rMS-RPBEl gives a lanthanum substitutional on scandium (LaSc) (14-fold site) in Sc$_{3}$Se [Pnma] (substituted fraction x = 1/24) (remark: doubtful: it includes the strain energy of another functional's geometry) a ΔE$_{sub}$ of 0.35 eV.

PET-OMat-S+D3(BJ) (machine-learned potential) gives Cs7NaTe8 [Cm] an aggregate shear-wave velocity V$_{S}$ of 1.228 km/s and a Debye temperature from elastic constants of 116.5 K.

HISS+SOC gives a (1 0 0)-oriented HgGeSe surface [P2$_{1}$/m] (3.9 Å thick film) a calculated VBM–CBM gap of 1.62 eV.

DFT-r2SCAN gives a neutral magnesium-site vacancy (VMg) (site 1 of 2) in AgPd$_{12}$Mg$_{3}$ [P4/mmm] (periodic cell with 32 atoms) an average outward relaxation of the first-neighbor shell around the defect of -0.045 Å and a largest host-atom relaxation distance of 0.101 Å.

r²SCAN+SOC predicts that an indium substitutional on zinc (InZn) (8-fold site) in Zn$_{7}$Ru$_{9}$Sb$_{8}$ [Fm$\bar{3}$m] (substituted fraction x = 1/7) has a ΔE$_{sub}$ of 0.92 eV.

r²SCAN+rVV10 gives an antimony substitutional on zinc (SbZn) (next to 1 Se and 3 Te) in Zn$_{3}$MgSe$_{2}$Te$_{2}$ [P3m1] (substituted fraction x = 1/12) a ΔE$_{sub}$ of 2.90 eV.

HISS gives Al$_{4}$Sc$_{2}$As$_{5}$Se [C2] a volume per atom of 19.1 Å³/atom.

DFT-HSE06 predicts that a (1 1 0)-oriented lithia surface [Fm$\bar{3}$m] (11.3 Å thick film) has a calculated VBM–CBM gap of 4.77 eV. As measured, bulk Li2O (Fm-3m) has a band gap of 8.0 eV.

r²SCAN+D3(BJ) predicts that a 2D form of berndtite (tin(IV) sulfide) [P$\bar{3}$m1] (layer number N = 1) has a cleaving energy of 0.28 J/m².

vdW-DF3-opt1 predicts that CdMgSSe [P4/mmm] has a calculated VBM–CBM gap of 0.00 eV.

HSEsol gives a (11$\bar{2}$0)-oriented Pt$_{2}$CoRh surface [R$\bar{3}$m] (4.0 Å thick film) (remark: doubtful) a work function of 4.53 eV.

DFT-r2SCAN predicts that a (1 0 0)-oriented CoV$_{7}$ surface [I4/mmm] (10.3 Å thick film) has a mean density of states in a window of roughly ±0.2 eV centred on E$_{F}$ of 1.007 states/eV per atom.

DFT-r2SCAN predicts that the (100) surface of GaAl2N3 [I-4m2] (4.7 Å film) has a specific surface energy of 2.44 J/m².

DFT-HSE06 gives In$_{4}$Ba$_{3}$Ge$_{2}$ [C2/m] a mean density of states in a window of roughly ±0.2 eV centred on E$_{F}$ of 0.147 states/eV per atom.

mBEEF predicts that a (001) film of HfCrP (about 8 Å thick, with Fe for the outermost Hf) (remark: doubtful) has a work function of 4.57 eV.

rev-vdW-DF2 gives Sb substituting for Te (site 2 of 6) in Hg7SeTe6 [Cm] (1 in 18) a calculated highest occupied to lowest unoccupied eigenvalue gap of 0.000 eV.

HISS predicts that a (1 1 0)-oriented Rh$_{2}$CrTe$_{4}$ surface [C2/m] (11.3 Å thick film) (remark: doubtful: this k-mesh is coarse for a metal) has a work function of 5.22 eV.

DFT-HSE06 predicts that Bi$_{4}$Sc$_{2}$Ba$_{3}$ [C2/m] has a volume per atom of 39.5 Å³/atom.

PET-MAD-S 1.6 (machine-learned potential) gives a neutral Si-on-Mg antisite (site 2 of 2) in Mg2YSi2 [P4/mmm] (30-atom cell, from the pure elements) a formation energy of 1.00 eV.

DFT (LDA) gives Hf$_{2}$Zr$_{2}$S$_{6}$TeSe [Cm] (remark: doubtful: it includes the strain energy of another functional's geometry) a ΔE$_{f}$ of -1.67 eV atom⁻¹.

PBEsol+D3 predicts that Au substituting for Mg in MgLaNO [Pmc21] (1 in 8) (remark: doubtful) has a total magnetization of the cell of 0.000 Bohr magnetons and a maximum local spin moment of 0.000 Bohr magnetons.

r²SCAN+SOC predicts that a neutral Tl-on-K antisite in KTlS [P21/m] (36-atom cell, from the pure elements) has a formation energy of 1.63 eV.

DFT-r2SCAN gives AlZn$_{2}$CaSi [Imm2] a calculated VBM–CBM gap of 0.00 eV.

DFT-PBEsol predicts that Ag$_{3}$Pt [Pm$\bar{3}$m] has a mean density of states in a window of roughly ±0.4 eV centred on E$_{F}$ of 0.349 states/eV per atom.